Simulation summary

RbOs2O6 β-pyrochlore / HSE06 / spin moment of Os 1.06 μB
hexagonal Laves phase ScOs2 / AM05 / spin moment of Os 0.00 μB
orthorhombic perovskite NaOsO3 / revTPSS / spin moment of Os 0.83 μB [lab value: ordered moment = 1 μB (perovskite, for Os)]
rutile-type OsO2 / PBE / spin moment of Os 0.00 μB
KOs2O6 (space group Fd-3m) / BLYP / spin moment of Os 0.00 μB
beta-pyrochlore CsOs2O6 / BLYP / spin moment of Os 0.00 μB
C14 YOs2 (space group P6_3/mmc, hexagonal) / HSE06+D3 / spin moment of Os 0.18 μB